First-principles data

## BaLi2GeTe4 [I-42m]
DD-r²SCANH with spin-orbit coupling results
computed band gap: 1.27 eV

## Na3ZnSb3 [C2/m]
r²SCAN+rVV10 results
computed band gap: 0.00 eV

## Cu2CaO4 [I41/a]
HSE06 results
computed band gap: 2.26 eV

## HfK4S4 [P42/nmc]
HSE06 results
computed band gap: 4.27 eV

## InPd2Pr [P63/mmc]
r2SCAN results
remark: 4f levels left out
computed band gap: 0.00 eV

## IrSrP [P213]
r2SCAN results
computed band gap: 0.00 eV

## Bi4V2O11 [P21/c]
HSE06 results
computed band gap: 3.55 eV

## TlBiO3 [R3c]
HSE06 results
computed band gap: 2.75 eV

## ScCoCa3O6 [R-3c]
HSE06 results
computed band gap: 4.64 eV

## ZnRh3Sr2 [R-3m]
PBEsol results
computed band gap: 0.00 eV

## HfK2F6 [Fm-3m]
HSE06 results
computed band gap: 9.32 eV

## Sc3AlO6 [R3]
HSE06 results
computed band gap: 6.23 eV

## Sn4TiO10 [P42/mnm]
TASK results
computed band gap: 3.23 eV

## titanite-type TaAlCaO5
HSE06 results
computed band gap: 5.58 eV

## AlCr2VB4 [Pmmm]
r2SCAN results
computed band gap: 0.00 eV

## TaMgN2 [I41/amd]
HSE06 results
computed band gap: 0.00 eV

## pyrochlore Hf2Gd2O7
HSE06 results
computed band gap: 4.98 eV

## Sr3SbBO3 [P63/mmc]
DD-r²SCANH with spin-orbit coupling results
computed band gap: 3.42 eV

## NaB3 [P4/mbm], start: r²SCAN
GW (G₀W₀@r²SCAN) results
computed band gap: 2.06 eV

## ZnLa2BaO5 [I4/mcm]
HSE06 results
computed band gap: 4.63 eV
experimental value: optical gap 4.7 eV (roughly, from a Tauc plot for an indirect gap, at an unstated temperature, by diffuse reflectance, on a powder)

## Ba2InO [Cmcm]
HSE06 results
computed band gap: 0.00 eV

## SnAg2Te3 [Imm2]
HSE06 results
computed band gap: 0.00 eV
experimental value: SnAg2Te3 (phase not stated): band gap 0.08 eV (electrical)

## ZrZnCuTe3 [C2/m]
r2SCAN results
computed band gap: 0.00 eV

## Ca2CoRu3B4 [P-4m2]
r2SCAN results
computed band gap: 0.00 eV